MgZnSSe (P3m1), -1.2% biaxial strain in the (0001) plane by HSE06@PBE → theoretical band gap 3.1 eV
Ag2Al2SeS3 (C2) by GLLB-SC → theoretical band gap 3.4 eV
chalcopyrite CuInSe<sub>2</sub>, +2% uniaxial strain along [001] by HSE06 hybrid DFT → theoretical min. direct gap 0.597 eV [experimental value: unstrained CuInSe2 (chalcopyrite, I-42d): band gap 0.98 eV]
Pr<sub>2</sub>CuO<sub>4</sub> (I4/mmm), -2% uniaxial strain along [100] by CHGNet 0.3.0 (machine-learned potential) → ΔE vs. the undeformed cell 1.946 meV atom⁻¹, uniaxial stress (tension positive) -2.399 GPa
CsBa<sub>2</sub>Br<sub>5</sub> (I4/mcm) by GGA-PBE (remark: doubtful) → orientationally averaged effective hole mass (harmonic average) 2.710 mₑ
cubic perovskite KTaO<sub>3</sub>, -2.4% biaxial strain in the (001) plane by SCAN (remark: doubtful) → orientationally averaged effective hole mass (harmonic average) 1.431 mₑ
Pb<sub>3</sub>ZnTe<sub>4</sub> (R-3m), at 6 GPa by PBE+D3 → atomic volume 29 Å3/atom
Al<sub>3</sub>BSb<sub>4</sub> (P-43m), -3% uniaxial strain along [001] by SevenNet-0 (machine-learned potential) → atomic volume 27 Å3/atom
NbWSe<sub>2</sub>Te<sub>2</sub> (P3m1), -3% biaxial strain in the (0001) plane by PBE+D3(BJ) → a-axis length 3.347 Å, c lattice constant 13.28 Å, density 8.893 g cm⁻³, ⟨d<sub>NN</sub>⟩ 2.613 Å, shortest Nb–neighbor distance in the first coordination shell 2.561 Å, maximum distance from Nb to its first-shell neighbors 2.770 Å
Na4SSe (P4/mmm), +2% biaxial strain in the (001) plane by r2SCAN+D3(BJ) → lowest zone-centre optic mode frequency (negative when imaginary) 123.2 cm^-1
ZnHg<sub>2</sub>STe<sub>2</sub> (P3m1), on the lattice of CdHg2STe2 by MACE-MPA-0 (machine-learned potential) → bulk modulus B 29 GPa
InTe (P-6m2) by PET-OMat-S+D3(BJ) (machine-learned potential) → bulk modulus B 25 GPa [experimental value: InTe (I4/mcm): bulk modulus 28.7 GPa (high-pressure diffraction)]
CaCuH<sub>3</sub> (Pm-3m) by SevenNet-l3i5 (machine-learned potential) → bulk modulus B 61 GPa
CdMnO<sub>2</sub> (R-3m) by AM05 → avg. Fermi velocity v<sub>F</sub> 2.423 10⁵ m/s, maximum atom-resolved spin moment 4.113 Bohr magnetons
KSnP (P6<sub>3</sub>mc) by r2SCAN meta-GGA → Debye temperature from elastic constants 260.9 K
Nb<sub>3</sub>AsP<sub>2</sub> (Fdd2) by PET-OMat-S (machine-learned potential) → Debye temperature from elastic constants 489.6 K
LiTaO3 (Cmcm), -2% biaxial strain in the (100) plane by GGA-PBEsol → theoretical min. direct gap 3.795 eV [experimental value: unstrained LiTaO3 (R3c): smallest direct gap 4.9 eV (298 K)]
VNi<sub>2</sub>AlO<sub>6</sub> (R3) by PBE+U → magnetic moment per atom 0.4 μ_B/atom
Y<sub>2</sub>Sc<sub>3</sub>InN<sub>6</sub> (P3m1) by SevenNet-l3i5 (machine-learned potential) → atomic volume 13 Å3/atom
AlCu (Cmmm) by GGA-PBEsol → DOS within ~0.2 eV of E<sub>F</sub> 0.265 states/eV per atom, avg. Fermi velocity v<sub>F</sub> 8.521 10⁵ m/s
CdZrO<sub>3</sub> (R3c) by GGA-PBEsol → single-crystal elastic constant C13 127.4 GPa, single-crystal elastic constant C33 206.9 GPa, single-crystal elastic constant C44 69.72 GPa
Al<sub>2</sub>Ga<sub>4</sub>P<sub>3</sub>As<sub>3</sub> (P1), -2% uniaxial strain along [010] by r2SCAN meta-GGA → theoretical min. direct gap 1.802 eV
MoRuSe2Te2 (P2/m) by PET-OMat-S (machine-learned potential) → lowest zone-centre optic mode frequency (negative when imaginary) 99.87 cm^-1
ordered Ge<sub>2.5</sub>Si<sub>0.5</sub>N<sub>4</sub> (F-43m) by WC → theoretical min. direct gap 1.920 eV